Task: estimate the r²SCAN result for Sc₄Co₇Ge₆ [Im3̄m, No. 229].
Answer: zero-point volume expansion 0.54 % of volume, V(300 K) 14.16 A^3/atom, mass density at room temperature 7.09 g/cm3, static bulk modulus B0 140 GPa, modulus of hydrostatic compression at a temperature of 0 K 137 GPa and modulus of hydrostatic compression at a temperature of 300 K 132 GPa

Task: estimate the r²SCAN result for B2 ruthenium aluminide.
Answer: zero-point volume expansion 0.46 % of volume, V(300 K) 13.38 A^3/atom, mass density at room temperature 7.95 g/cm3, static bulk modulus B0 220 GPa, modulus of hydrostatic compression at a temperature of 0 K 217 GPa and modulus of hydrostatic compression at a temperature of 300 K 213 GPa
When it is measured, the volume is 13.39 Å³/atom (diffraction), the density is 7.87 g/cm³ (CsCl type (B2), theoretical density) and the bulk modulus is 208 GPa.